According to DFT-PBEsol, anatase TiO2 [I41/amd] (+2% biaxial strain in the (001) plane) (remark: without LO-TO splitting) has a highest zone-center phonon frequency of 575 cm-1. Experiment gives unstrained TiO2 (anatase, I41/amd) a highest zone-centre phonon of 639 cm⁻¹ (powder, Raman).

According to PET-OMat-S (machine-learned potential), Hf3FeIr2 [P4/mmm] (-2.4% biaxial strain in the (001) plane) has an energy relative to the unstrained cell of 3.655 meV/atom and a mean in-plane stress, positive in tension of 0.185 GPa.

According to DFT-PBEsol, NiPtIr₆ [#129] has a volume of 13.8 Å³/atom.

At the PET-OMat-S (machine-learned potential) level, D019 WCo3 [P63/mmc] shows a formation energy of -0.10 eV/atom.